Calculated properties

We ran B3PW91 on In5GaN6 in P3m1 and found that its theoretical band gap is 1.2 eV. We ran DFT (r2SCAN) on CGe2Si5 in #156 (+2.25% shear strain between [11-20] and [1-100]) and found that its average DOS within approximately ±0.2 eV of the Fermi level is 0.058 states/eV per atom, its strain energy per atom is 1.901 meV/atom and its shear component of the stress tensor is 1.446 GPa. When Hf3S4Te2 in #12 (+2% biaxial strain in the (100) plane, other dimensions held) is calculated with HSE06+D3(BJ), the average DOS within approximately ±0.2 eV of the Fermi level is 0.031 states/eV per atom, the strain energy per atom is 5.826 meV/atom and the mean in-plane normal stress in the tension-positive convention is 1.824 GPa. We ran DFT (PBEsol) on BaWAs3 in #12 (at 3 GPa) and found that its minimum optical phonon frequency ω_min at the Γ point (imaginary modes negative) is 56.86 cm-1. When AgAu2InSb2 in #115 is calculated with r2SCAN-L, the average DOS within approximately ±0.2 eV of the Fermi level is 0.366 states/eV per atom. We ran PBEsol+D3(BJ) on CuNCO in Cmcm (remark: doubtful: it includes the strain energy of another functional's geometry) and found that its ΔE_f is 0.4 eV/atom. We ran HISS on NbCr2C2 in R-3m (+0.75% uniaxial strain along [1-100]) (remark: doubtful: the cell isn't fully relaxed) and found that its theoretical band gap is 0.0 eV. We ran DFT-LDA on CdSn in #221 and found that its cell volume per atom is 23 Å³ per atom. When In4N3Sb in P3m1 is calculated with AM05, the theoretical band gap is 0.0 eV. We ran DFT (PBEsol) on Ru2Pt in #139 and found that its average DOS within approximately ±0.2 eV of the Fermi level is 0.877 states/eV per atom, its avg. Fermi velocity v_F is 5.440 10⁵ m/s, its polarization-averaged intraband plasma energy is 7.731 eV, its ab-plane unscreened plasma frequency is 8.486 eV, its bare c-axis plasma frequency ω_p,c is 5.940 eV and its (ρλ)_avg over directions is 5.346 10⁻¹⁶ Ω m². As measured, unstrained LaCuSi (P63/mmc) has a volume of 21.41 Å³/atom (diffraction). When LaCuSi in #194 (-1.5% uniaxial strain along [11-20]) is calculated with DFT (PBEsol), the cell volume per atom is 21 Å³ per atom. Experiment gives unstrained SiC (15R, R3m) a band gap of 3.0 eV (indirect). We ran DFT (PBEsol) on 15R-carborundum in #160 (+1.6% biaxial strain in the (11-20) plane) and found that its theoretical band gap is 1.7 eV. When La2PtPdP2 in #187 (+2% biaxial strain in the (0001) plane, other dimensions held) is calculated with hybrid DFT (HSE06), the minimum optical phonon frequency ω_min at the Γ point (imaginary modes negative) is 68.41 cm-1. We ran DFT (PBEsol) on Rb2LiOCl in #123 and found that its C33 is 78.74 GPa, its C44 is 10.56 GPa, its Poisson's ratio from the Hill-averaged bulk and shear moduli is 0.256, its speed of sound (longitudinal, polycrystalline) is 3.913 km/s, its transverse sound velocity v_t of the polycrystalline aggregate is 2.242 km/s and its θ_D from elastic constants is 259.1 K. When AgCu2AsTe4 in Pmn21 is calculated with MACE-MPA-0 (machine-learned potential), the B_0 is 40 GPa. We ran DFT-LDA on MgNi2B2 in #139 and found that its ΔE_f is -0.3 eV/atom. We ran DFT (PBEsol) on CdZn2S3 in #156 (+2.4% biaxial strain in the (11-20) plane) and found that its a is 3.937 angstrom, its c is 9.865 angstrom, its D_calc is 4.351 g cm⁻³, its mean nearest-neighbour (NN) spacing is 2.374 angstrom, its shortest center-to-vertex distance in the S coordination polyhedron is 2.340 angstrom and its longest S–neighbour distance in the first coordination sphere is 2.547 angstrom. When LaY3Fe4C4 in I4mm is calculated with HISS, the cell volume per atom is 15 Å³ per atom. We ran rigid-ion Morse (force field) on Ca2Si3O8 in #12 (remark: doubtful: it relaxed to a cell whose proportions differ from the given one's by over 8%) and found that its minimum optical phonon frequency ω_min at the Γ point (imaginary modes negative) is -37.28 cm-1. We ran DFT-LDA on zinc tin trioxide (ZnSnO3) in #12 and found that its m_e* is 0.17 m_e. When Sr2Ga3Al5 in #115 is calculated with hybrid DFT (HSE06) (remark: doubtful: it includes the strain energy of another functional's geometry), the ΔE_f is -0.3 eV/atom. We ran r2SCAN+rVV10 on CrPdNi4 in #216 (remark: not the ground state; doubtful: it includes the strain energy of another functional's geometry) and found that its ΔE_f is 0.1 eV/atom. When CaRuPb2O6 in #148 is calculated with revTPSS (remark: doubtful: it includes the strain energy of another functional's geometry), the ΔE_f is -1.4 eV/atom. We ran GFN1-xTB (tight binding) on Sn2Si3 in Imm2 (at 6 GPa) and found that its cell volume per atom is 24 Å³ per atom.